DFT results

In the lab, Cr5B3 (I4/mcm) shows a volume of 9.18 Å³/atom (diffraction). GGA-PBEsol gives Cr5B3 [I4/mcm] a volume per atom of 8.9 Å3/atom.
GGA-PBEsol gives MoSc2 [P4/nmm] a volume per atom of 20.4 Å3/atom.
Experimentally, MnSb2O6 (P-31m) has a volume of 12.16 Å³/atom (298 K, diffraction). HSE predicts that MnSb2O6 [P-31m] has a volume per atom of 12.2 Å3/atom.
r2SCAN+U gives Mn3Li2F8 [P-1] a volume per atom of 11.7 Å3/atom.
r2SCAN+rVV10 predicts that Y2Ba9Si6O24 [R-3] has a volume per atom of 15.5 Å3/atom.
r2SCAN+U predicts that Fe4CoZnO8 [F-43m] has a volume per atom of 10.8 Å3/atom.
As measured, ThLi2N2 (P-3) has a volume of 13.11 Å³/atom (diffraction). r²SCAN predicts that ThLi2N2 [P-3m1] has a volume per atom of 13.0 Å3/atom.
HSE predicts that Co2Cs3F9 [C2/c] has a volume per atom of 19.7 Å3/atom.
r²SCAN gives Pt9Mn2Ta [P4/mmm] a volume per atom of 15.2 Å3/atom.
r²SCAN predicts that AgK5I4 [I4/mmm] has a volume per atom of 44.2 Å3/atom.
r²SCAN gives ZrNb2C3 [P-3m1] a volume per atom of 11.8 Å3/atom.
r2SCAN+rVV10 predicts that AlCd2CuTe4 [I-42m] has a volume per atom of 30.6 Å3/atom.